PBEsol gives the (100) surface of RhTe2 (Pnnm) (8.1 Å film) a vacuum work function of 4.6 eV. PBEsol+D3 gives Br$_{\mathrm{S}}$ in a sheet of stannic sulfide (on 1 of 24 sublattice sites) a vacuum work function of 5.4 eV. PBEsol predicts that the (100) surface of Zr2CN (P4/nmm) (9.8 Å film) has a vacuum work function of 3.0 eV. vdW-DF-C09 predicts that the (001) surface of rock-salt MnO (Fm-3m) (13.0 Å film) (remark: not the ground state) has a vacuum work function of 3.0 eV. LDA gives the (010) surface of PtPdSe2S2 (P21/c) (8.3 Å film) a vacuum work function of 5.4 eV. optB88-vdW gives the (010) facet of orthorhombic TiIrSi$_2$ (Pmc2$_1$) (4.6 Å thick film) a vacuum work function of 5.0 eV. PBE predicts that the (001) facet of monoclinic RuNiSi$_2$ (P2$_1$) (13.7 Å thick film) has a vacuum work function of 4.3 eV. PW91 predicts that the (010) facet of monoclinic Hf$_5$NbC$_6$ (C2/m) (9.8 Å thick film) has a vacuum work function of 2.9 eV. LDA gives the (11-20) facet of hexagonal HfWN$_2$ (P-6m2) (8.7 Å thick film) a vacuum work function of 4.4 eV. PBEsol predicts that the (001) facet of Ruddlesden-Popper Ba$_2$RuO$_4$ (6.7 Å thick film) has a vacuum work function of 2.1 eV. WC predicts that the (100) facet of orthorhombic Pd$_2$InAs (Pmn2$_1$) (7.1 Å thick film) has a vacuum work function of 4.6 eV. PBEsol predicts that neutral Ge$_{\mathrm{In}}$ in a sheet of GeIn$_2$Te$_4$ (28 atoms per supercell) (remark: doubtful) has a vacuum work function of 5.2 eV. r2SCAN predicts that the (100) facet of orthorhombic TaNbN$_2$ (Imm2) (5.8 Å thick film) has a vacuum work function of 4.3 eV. PBE predicts that the (100) facet of orthorhombic PtNiGeSi (Pmn2$_1$) (5.4 Å thick film) has a vacuum work function of 4.6 eV. PBEsol gives the (110) facet of L10 NiCu (14.0 Å thick film) a vacuum work function of 5.0 eV. LDA predicts that a sheet of TiSnS2Se2 (Cm) (2 layers) (remark: doubtful) has a vacuum work function of 6.1 eV. PBEsol gives a (001) thin film of tungsten silicide (≈12-Å-thick layer) a vacuum work function of 4.5 eV. r2SCAN predicts that the (100) facet of tetragonal LaScGe (I4/mmm) (8.6 Å thick film) has a vacuum work function of 3.1 eV. LDA gives the (110) surface of Ta (Im-3m) (11.7 Å film) a vacuum work function of 4.9 eV. As measured, the (110) surface of Ta (Im-3m) has a work function of 4.8 eV (bcc, (110) face). PBE predicts that the (100) facet of monoclinic SnGe (C2/m) (10.7 Å thick film) has a vacuum work function of 4.2 eV. PBEsol gives the (10-10) facet of hexagonal ZrMoP (P-62m) (11.9 Å thick film) a vacuum work function of 3.8 eV. PBEsol gives the (10-10) facet of hexagonal PtTe (P6$_3$/mmc) (14.6 Å thick film) a vacuum work function of 4.7 eV. PBE gives the (110) facet of orthorhombic IrWO$_5$ (Amm2) (5.5 Å thick film) a vacuum work function of 7.3 eV. WC predicts that the (111) surface of PtCu3 (Pm-3m) (10.8 Å film) has a vacuum work function of 5.0 eV.